First-principles data

Within r2SCAN meta-GGA, hexagonal Tb$_{12}$Os$_5$C$_{15}$ in P-62m is found to have a plasma frequency of 1.14 eV, a rms Fermi velocity of 1.21 ×10⁵ m/s, a resistivity times mean free path of 52.6 ×10⁻¹⁶ Ω m², a lowest plasma frequency of 0.99 eV, a highest plasma frequency of 1.40 eV and a resistivity times mean free path along best axis of 38.2 ×10⁻¹⁶ Ω m².

monoclinic C$_8$H$_8$CuN$_{14}$O$_4$ in P2$_1$/c was studied in r2SCAN+rVV10, where its nearest neighbours (O–H) equals 1.02 Å, its nearest neighbours (N–H) equals 1.05 Å, its nearest neighbours (C–H) equals 1.08 Å, its nearest neighbours (C–O) equals 1.22 Å, its nearest neighbours (N–N) equals 1.31 Å and its nearest neighbours (C–N) equals 1.32 Å.

tetragonal Y$_2$ScAs$_2$ in P4/mbm was studied in r2SCAN meta-GGA, where its reflectance (450 nm) equals 39 %, its reflectance (550 nm) equals 38 %, its reflectance (633 nm) equals 41 % and its reflectance (650 nm) equals 41 %.

Within r2SCAN meta-GGA, cubic Ca$_3$Tl in Fm-3m is found to have an absorption of a small sphere in water (400 to 700 nm) of 23 μm²/μm³ and an absorption of a small sphere in water (700 to 1350 nm) of 4.4 μm²/μm³.

Within r2SCAN+rVV10, AuN2Te in P-1, No. 2 is found to have a hole mass (at 4° from b) of 1.0 m_e and a hole mass (along a) of 1.3 m_e.

Within r2SCAN meta-GGA, cubic Ca$_3$Co$_4$P$_4$ in I-43m is found to have a formation energy of -0.8 eV per atom.

Within r2SCAN meta-GGA, orthorhombic Sn$_2$GeAsP$_2$ in Fmm2 is found to have a nearest neighbours (Ge–As) of 2.51 Å and a nearest neighbours (Sn–P) of 2.59 Å.

In experiments on TbCo2Si2 (I4/mmm), the volume is 14.82 Å³/atom (diffraction). Within r2SCAN meta-GGA, TbCo2Si2 in I4/mmm, No. 139 is found to have a volume of 14 Å³ per atom.